Computed values

GFN1-xTB (tight binding) run on ordered W0.75Mo0.25S2 (Imm2, No. 44) (remark: doubtful) finished: electron band mass = 0.88 m0
r²SCAN run on Nb3WO8 (Cmmm), -2% biaxial strain in the (010) plane finished: longest Nb bond length in the first coordination shell = 2.079 Å, lattice strain perpendicular to the (010) planes = 0.690 %
WC run on AlBNAs (P3m1, No. 156), under 5 GPa finished: theoretical direct gap Eg,dir = 0.430 eV
GGA-PBEsol run on Cd3Mn2Te5 (R-3m, No. 166), spin-restricted finished: cell volume per atom = 23.0 Å³ per atom
optB88-vdW run on Lu2Ni12P7 (P-6, No. 174), +4.5% equibiaxial strain in (0001), other strain components zero finished: DOS near EF (about ±0.4 eV) = 0.598 states/eV per atom
MACE-MPA-0 (machine-learned potential) run on Mn3BiO8 (R-3m, No. 166) finished: cell volume per atom = 13.4 Å³ per atom
MACE-MPA-0 (machine-learned potential) run on MnS (R-3m, No. 166), [0001] axis strained uniaxially by -0.8% finished: cell volume per atom = 16.7 Å³ per atom [lab value: unstrained MnS (F-43m): volume = 21.95 Å³/atom (diffraction)]
GGA-PBEsol run on KNaBi2Hf4O12 (Pmm2, No. 25), +1% equibiaxial strain in (100), other strain components zero finished: harmonic average of the effective mass of holes over crystal directions = 1.797 m0, average in-plane stress (σxx + σyy)/2 (tensile > 0) = 3.286 GPa
MS2 run on Li2GeMoO6 (R-3) finished: harmonic average of the effective mass of holes over crystal directions = 1.925 m0
SevenNet-0 (machine-learned potential) run on PbGeS4 (Cmmm, No. 65) (remark: doubtful: it relaxed to a cell whose proportions differ from the given one's by over 8%; without LO-TO splitting) finished: highest Γ-point phonon frequency = 329 1/cm
r²SCAN run on Pd3Ni (C2/c) finished: net magnetic moment μ = 0.50 μB per atom
DFT-LDA run on rhombohedral BaTiO3 (R3m, No. 160), (0001) biaxial strain, ε = +2.4% finished: electron band mass = 1.38 m0 [lab value: unstrained BaTiO3 (phase not stated): electron mass = 10 m_e (smallest effective mass, slightly oxygen-deficient)]
rev-vdW-DF2 run on PbSe (Cmcm, No. 63), [100] axis strained uniaxially by -1.2% (remark: without LO-TO splitting) finished: highest Γ-point phonon frequency = 132 1/cm
r²SCAN run on RuSi (F-43m, No. 216) finished: energy per atom referenced to the P213 structure = 918.5 meV atom⁻¹
PBE0@PBE run on BaAlBO3F2 (P-62c), -0.5% biaxial strain in the (0001) plane finished: theoretical direct gap Eg,dir = 9.204 eV [lab value: unstrained BaAlBO3F2 (P-62c): optical gap = 7.52 eV (UV absorption edge)]
revPBE run on Tl9Sb2AsS9 (P3m1, No. 156), +3% equibiaxial strain in (11-20), other strain components zero (remark: doubtful) finished: electron band mass = 0.45 m0